How well do first-principles methods describe C8H9NO4S (P-1)?

### Volume
| source | value | notes |
|---|---|---|
| r2SCAN+rVV10 | 9.73 Å³/atom | calculated |
| experiment | 10.38 Å³/atom | 296 K, diffraction |